Computed values

| Formula | Space group | Case | Method | Calculated E_gap [eV] | experiment |
|---|---|---|---|---|---|
| trigonal CdS₃TeZn₃ | P3m1 | - | DD-RSH-CAM | 1.6 | - |
| tetragonal C₂Ga₄SSe | I4̄ | - | HSE12s | 2.2 | - |
| rhombohedral As₂Cu₄Sr | R3̄m | - | HSE12s | 0.0 | - |
| TaTi2Mo9 | Immm | - | HSE06 | 0.0 | - |
| monoclinic BaCO₃ | P2₁/m | at 4 GPa | PBEsol+D3(BJ) | 4.4 | - |
| tetragonal Al₂Ru | I4/mmm | -2.25% uniaxial strain along [110], other dimensions held | GAM | 0.0 | unstrained Al2Ru (Fddd): band gap = 0.3 eV (polycrystal, 95% dense, Arrhenius fit of resistivity above 500 K) |
| LiTeF6 | Fm-3m | - | PBEsol | 0.0 | - |
| orthorhombic Be₃CdS₃Se | Pmm2 | - | HLE17 | 3.5 | - |
| trigonal Bi₂SbSc₃ | P3̄m1 | on the lattice of Y3SbBi2 | HSE03+SOC | 0.0 | - |
| Bi4As2TeSe3 | Cm | - | HSE06 | 0.4 | - |
| monoclinic HgMoO₄ | C2/c | +1.6% uniaxial strain along [100] | LAK | 2.6 | - |
| rhombohedral CdO₆Sn₂Zn | R3 | - | B3PW91 | 2.9 | - |
| monoclinic AsGa | C2/m | - | HSE06 | 0.8 | AsGa (cubic, F-43m): band gap = 1.4 eV (298 K) |
| trigonal FeNb₂ | P3̄m1 | on the lattice of Nb2Ru | LDA | 0.0 | - |
| tetragonal GeSi | P4̄m2 | +1% uniaxial strain along [100] | HSE06 | 0.9 | Si0.5Ge0.5 (alloy, amorphous): optical gap = 1.45 eV (film, hydrogenated a-Si,Ge:H, about 50 at.% Ge, glow discharge, Tauc plot) |
| Sc4Se3SCl4 | Fmm2 | -1% biaxial strain in the (001) plane | HSE06+D3(BJ) | 2.2 | - |